Calculated properties

PBE gives Er2PrCo2Ge2 (space group Pbcm) an average volume per atom of 19.9 Å³ per atom.

PBEsol predicts that Nb₂Mo₃ (space group No. 12) (-1% uniaxial deformation along [100]) has an average volume per atom of 16.0 Å³ per atom.

PET-OMat-S (machine-learned potential) gives ordered InSb₀.₆As₀.₄ (space group No. 119) ((001) in-plane biaxial strain of -0.75%) an average volume per atom of 33.5 Å³ per atom.

revPBE gives AuCu₂ (space group No. 164) an average volume per atom of 14.8 Å³ per atom.

Experiment gives InN (P63mc) a volume of 15.39 Å³/atom (diffraction). PBE+D3 gives zinc blende indium(III) nitride an average volume per atom of 15.7 Å³ per atom.

Tersoff (force field) predicts that ordered Si₀.₅Ge₀.₅ (space group No. 45) has an average volume per atom of 19.6 Å³ per atom.

PET-OMAD-S+D3(BJ) (machine-learned potential) predicts that InGa₂AlAs₄ (space group No. 115) (-2.4% uniaxial deformation along [100]) has an average volume per atom of 23.1 Å³ per atom.

PET-OMat-S (machine-learned potential) gives InAuP2 (space group P-4m2) an average volume per atom of 23.2 Å³ per atom.

Experimentally, SiO2 (P6222) has a volume of 13.23 Å³/atom (diffraction). PBE predicts that SiO₂ (silicon dioxide) (space group No. 180) has an average volume per atom of 14.0 Å³ per atom.

LDA gives GeSiC2 (space group P3m1) an average volume per atom of 10.7 Å³ per atom.

As measured, MoIr (Pmma) has a volume of 14.64 Å³/atom (diffraction). PBE gives MoIr (space group No. 164) an average volume per atom of 15.3 Å³ per atom.

Measurements on unstrained TiO2 (P42/mnm) find a volume of 10.39 Å³/atom (300 K, diffraction). GFN1-xTB (tight binding) gives TiO₂ (titania) (space group No. 180) ((101̄0) in-plane biaxial strain of +2%) an average volume per atom of 17.3 Å³ per atom.